DFT results

With HSE06+D3(BJ), we obtain for gallium(II) telluride (GaTe) (R-3m) (+1.5% [11-20] uniaxial strain, lateral dimensions fixed) a calculated band-gap energy of 0.43 eV. As measured, unstrained GaTe (C2/m) has a band gap of 1.66 eV (298 K).
Calculations on aluminum monotelluride (AlTe) (R3m) (under an applied pressure of 2 GPa) with HSE06+D3(BJ) yield a calculated band-gap energy of 1.15 eV.
With HSE06, we obtain for IrNiCu4 (P4/mmm) a calculated band-gap energy of 0.00 eV.
Calculations on C3 Mo1 Si1 Ti1 (P3m1) with HSE06 yield a calculated band-gap energy of 0.00 eV.
With HISS, we obtain for Pt1 Ti1 Zr2 (Ama2) (in the unit cell of TiNb<sub>2</sub>Pt) a calculated band-gap energy of 0.00 eV.
With r²SCAN, we obtain for Zr2ZnN (R-3m) a calculated band-gap energy of 0.00 eV.
Calculations on Bi2 Ca1 Mg2 (P-3m1) (-0.75% isotropic strain within the (0001) plane) with HSE06 yield a calculated band-gap energy of 1.18 eV.
With LDA, we obtain for Zn3WN4 (I-42m) (-2% biaxial strain in the (100) plane) a calculated band-gap energy of 2.11 eV. Experimentally, unstrained Zn3WN4 (Pmn21) has a band gap of 4.0 eV (powder, diffuse reflectance).
Calculations on Ni2 Re1 Ti3 (P4/mmm) (+3% uniaxial strain parallel to [100]) with MS-B86bl yield a calculated band-gap energy of 0.00 eV.
Calculations on Cd1 Mg2 S4 Zn1 (I-4) with SCAN+rVV10 yield a calculated band-gap energy of 2.99 eV.
With r²SCAN+rVV10, we obtain for Lu5 O9 Y1 (P3m1) (in the unit cell of La<sub>5</sub>YO<sub>9</sub>) a calculated band-gap energy of 3.43 eV.
Calculations on AgAlSTe (I212121) with HSE06 yield a calculated band-gap energy of 1.94 eV.
With HSE06, we obtain for CuGaSiSe4 (I-4) a calculated band-gap energy of 2.63 eV.
Calculations on La1 N1 Sb1 Zn1 (R3m) with HSE06 yield a calculated band-gap energy of 0.00 eV.
With r²SCANh, we obtain for LuZr2NbO8 (I-4) a calculated band-gap energy of 4.72 eV.
Calculations on Al2 Ga1 Zr1 (I4/mmm) (under an applied pressure of 20 GPa) with SCAN yield a calculated band-gap energy of 0.00 eV.